Simulation summary

Q: What does r²SCAN give for TiMnPt2 [P4/mmm]?
A: The magnetic moment is 0.73 μB per atom.

Task: estimate the r²SCAN result for Zr4CoAl [P4/mcc].
Answer: log moment slope with log volume 3.55 and hydrostatic bulk modulus 108 GPa

Task: estimate the r²SCAN result for Mn2CoZn [P4mm].
Answer: states at the Fermi level 0.35 per eV per atom

Q: What does r2SCAN+rVV10 give for RbKRuBr6 [C2]?
A: The magnetic moment is 0.00 μB per atom.

Q: What does r²SCAN give for Y5MgRh4 [P4/mmm]?
A: The unscreened plasma energy of free electrons is 3.94 eV, the least unscreened plasma energy over polarisations is 3.30 eV, the lowest plasmon is 11.31 eV, the plasmonic quality −ε1/ε2 at 633 nm is 0.43, the sunlight absorbed by an opaque piece is 41 % and the daylight through a 10 nm film is 44 %.

Q: What does HSE06 give for C8H8Br2CoN4 [I4_122]?
A: The calculated least direct gap is 3.63 eV.

Task: estimate the r2SCAN+rVV10 result for SnI2O6F2 [P2_1].
Answer: electrons per atom (filled shells, O 2p) 4.9, band centre from the valence band top (filled shells, O 2p) -2.12 eV, electrons per atom (filled shells, F 2p) 5.6 and band centre from the valence band top (filled shells, F 2p) -2.97 eV

Task: estimate the r2SCAN+U result for ZnSnVF6 [P-31c].
Answer: mean Bader basin volume (Zn) 8.6 Å³, mean Bader basin volume (Sn) 20.1 Å³, mean Bader basin volume (V) 10.6 Å³ and mean Bader basin volume (F) 14.9 Å³

Q: What does r²SCAN give for Pr2(HPO3)3·H2O [P21/c]?
A: The electron mass (at 26° from the normal to the bc plane) is 4.7 m_e, the electron mass (along b) is 11 m_e and the electron mass (at 26° from c) is 39 m_e.

Task: estimate the r²SCAN result for SrRuO3 [C2221].
Answer: log moment slope with log volume 3.56 and hydrostatic bulk modulus 116 GPa
Measurements on SrRuO3 (orthorhombic perovskite, Pnma) find a bulk modulus of 192 GPa (powder, 300 K, high-pressure XRD equation of state).

Q: What does r²SCAN give for Co3Al9Si [P6_3/mmc]?
A: The width of hyperbolic range is 0.00 eV and the mean interband ε2 from 800 to 2500 nm is 53.

Task: estimate the r²SCAN result for YRhBi [Pnma].
Answer: interband ε2 (3 eV) 14 and interband ε2 (5 eV) 8.9

Task: estimate the r²SCAN result for Sr4Ag2Au5 [P2/m].
Answer: formation energy -0.62 eV per atom

Q: What does r²SCAN give for V2MnFe [Fm-3m]?
A: The mean Bader basin volume (V) is 11.4 Å³, the mean Bader basin volume (Mn) is 14.9 Å³ and the mean Bader basin volume (Fe) is 15.2 Å³.

Q: What does r2SCAN+rVV10 give for AgInBi [F-43m]?
A: The formation energy is 0.07 eV per atom.

Q: What does r2SCAN+SOC give for C4H4BaO6 [P2_12_12_1]?
A: The valence spin splitting is 17 meV and the conduction spin splitting is 2 meV.

Task: estimate the r2SCAN shifted to the HSE06 gap+SOC result for SbAsTe3 [C2/m].
Answer: calculated onset above band gap 0.12 eV, onset of direct absorption at 10 per μm 0.92 eV, direct absorption at 589 nm 82 per μm and efficiency of an ideal solar cell 0.5 μm thick by direct absorption 8.8 %

Q: What does r2SCAN+rVV10 give for KCaPuCl6 [P-31c]?
A: The formation energy is -2.54 eV per atom.

Q: What does r²SCAN give for CaIrIn [P-62m]?
A: The interband ε2 (3 eV) is 11 and the interband ε2 (5 eV) is 3.4.

Q: What does r²SCAN give for V2Rh6Pt [C2/m]?
A: The states at the Fermi level is 1.08 per eV per atom.

Task: estimate the r²SCAN result for ZrTiGe2Sb2 [P4mm].
Answer: field gradient Vzz (Zr) -0.77 ×10²¹ V/m², field gradient's asymmetry (Zr) 0.00, quadrupole coupling size (Zr) 3.27 MHz, highest NQR line (Zr) 0.982 MHz, field gradient Vzz (Ti) -1.96 ×10²¹ V/m² and field gradient's asymmetry (Ti) 0.00

Task: estimate the r²SCAN result for BaCu6P2 [P4/mmm].
Answer: interband ε2 (0.5 eV) 7.7, interband ε2 (0.75 eV) 10, interband ε2 (1 eV) 18, interband ε2 (1.25 eV) 15, interband ε2 (1.5 eV) 14 and interband ε2 (2 eV) 14

Task: estimate the r²SCAN result for MgAu2 [Cmcm].
Answer: interband ε2 (0.5 eV) 56, interband ε2 (0.75 eV) 58, interband ε2 (1 eV) 37, interband ε2 (1.25 eV) 27, interband ε2 (1.5 eV) 21 and interband ε2 (2 eV) 11

Task: estimate the r2SCAN+rVV10 result for RbNiP [P4/nmm].
Answer: nearest neighbours (Ni–P) 2.22 Å and nearest neighbours (Rb–P) 3.39 Å

Task: estimate the r²SCAN result for LaY2Ni [Pnma] (remark: metallic, and in good metals electrons carry most of the heat).
Answer: bulk over shear modulus 2.15, longitudinal sound speed 3.68 km/s, transverse sound speed 1.97 km/s, mean sound speed 2.20 km/s, Debye temperature 216 K and minimum lattice thermal conductivity 0.46 W/(m K)

Q: What does r2SCAN+rVV10 give for CsRb2PdCl5 [P4/mbm]?
A: The quadrupole coupling size (Rb) is 14.8 MHz and the highest NQR line (Rb) is 7.40 MHz.

Q: What does r2SCAN+rVV10 give for Rb2TlCu2Cl6 [P-1]?
A: The nearest neighbours (Cu–Cl) is 2.17 Å, the nearest neighbours (Tl–Cl) is 3.02 Å and the nearest neighbours (Rb–Cl) is 3.19 Å.

Q: What does r2SCAN shifted to the HSE06 gap give for NdGeBO5 [P2_1/c]?
A: The refractive index at 589 nm (along b) is 1.80, the refractive index at 589 nm (nearly perpendicular to the bc plane) is 1.81 and the refractive index at 589 nm (at 6° from c) is 1.82.

Q: What does r²SCAN give for Ca2Pd5Zn2Bi [P4/mbm]?
A: The permittivity at 633 nm (ε1) is -5.7 and the permittivity at 633 nm (ε2) is 18.

Task: estimate the r2SCAN+U result for Sr2CoTcO6 [P-1].
Answer: nearest neighbours (Tc–O) 1.87 Å, nearest neighbours (Co–O) 2.02 Å and nearest neighbours (Sr–O) 2.55 Å

Task: estimate the r²SCAN result for CaZnSi2O6 [C2/c].
Answer: elastic constant (C44) 60.2 GPa, elastic constant (C55) 47.9 GPa, elastic constant (C66) 63.7 GPa, elastic constant (C15) 21.1 GPa, elastic constant (C25) 10.1 GPa and elastic constant (C35) 22.0 GPa

Task: estimate the r²SCAN result for CaZnGeO4 [Cmcm].
Answer: elastic constant (C11) 199 GPa, elastic constant (C12) 48.1 GPa, elastic constant (C13) 60.7 GPa, elastic constant (C22) 234 GPa, elastic constant (C23) 92.2 GPa and elastic constant (C33) 265 GPa